DFT results

At the PET-OMat-S (machine-learned potential) level, Co1 Ni1 Si2 Ta2 in R3m, rhombohedral shows a shear modulus (VRH average) of 91.86 GPa, a Young's modulus (Voigt–Reuss–Hill average) of 238.2 GPa, a c11 of 315.8 GPa, a c12 of 133.4 GPa, a c13 of 136.3 GPa and a c33 of 312.3 GPa.
According to GW (G₀W₀@PBE), O2 Te1 Y2 in I4/mmm, tetragonal (biaxially strained by +2% in the (001) plane) has a calculated energy gap of 2.06 eV.
At the PET-OMat-S (machine-learned potential) level, Bi1 O3 Sc1 in P3m1, trigonal shows a mean atomic volume of 13.8 A^3/atom. In experiments on Bi1 O3 Sc1 (C2), the volume is 13.73 Å³/atom (diffraction).
According to DFT-PBE, Fe1 O6 Pb2 Ta1 in Pmm2, orthorhombic (remark: not the ground state) has a calculated energy gap of 0.00 eV.
At the r2SCAN+rVV10 level, Mo1 Re1 S2 Te2 in P3m1, trigonal shows a density of states N(E) averaged over approximately EF ± 0.2 eV of 0.450 states/eV per atom.
At the DFT-PBEsol level, Ge2 Hf1 O8 Zr1 in Amm2, orthorhombic shows a calculated energy gap of 1.05 eV.
At the DFT (r2SCAN) level, Al1 Nb1 O4 in P2_1, monoclinic (remark: doubtful) shows a mh* (harmonic average over directions) of 2.458 mₑ.
According to DFT-PBE, CdGeN2 in R3m has a mean atomic volume of 14.1 A^3/atom.
At the DFT-PBEsol level, Nb1 O4 Ti1 in Cmmm, orthorhombic shows a formation energy per atom of -2.86 eV per atom.
At the DFT-PBEsol level, Cd1 S2 Zn1 in P3m1, trigonal shows a bulk modulus B of 67 GPa.
At the DFT-PBE level, Hf2 O8 Si1 Ti1 in I-4m2, tetragonal shows a formation energy per atom of -3.21 eV per atom.
According to DFT (r2SCAN), Mg1 O3 Zn2 in Imm2, orthorhombic (at 15 GPa) has a mean atomic volume of 10.8 A^3/atom.
At the DFT-PBEsol level, Pb4 Pt1 in P4/nbm, tetragonal (at 1.5 GPa) shows a mean atomic volume of 25.9 A^3/atom. When Pb4 Pt1 (P4/nbm) at ambient pressure is measured, the volume is 26.55 Å³/atom (diffraction).
According to DFT-PBEsol, C3 Ge1 Pb4 in P-4m2, tetragonal (biaxially strained by -1% in the (001) plane) (remark: doubtful) has an E(ε) − E(0) of 1.366 meV/atom.
According to DFT-PBE, SiGe in Imm2 (+2% biaxial strain in the (001) plane) (remark: doubtful: the gap is so narrow that the bands may be crossed or inverted) has a calculated smallest direct gap of 0.098 eV.
According to DFT-PBE, Ga1 Mn1 Y1 in P4/nmm, tetragonal has a density of states N(E) averaged over approximately EF ± 0.2 eV of 0.897 states/eV per atom, a spin polarisation near the Fermi level of -44.10 % and a largest local spin magnetic moment μ_spin of 2.469 Bohr magnetons.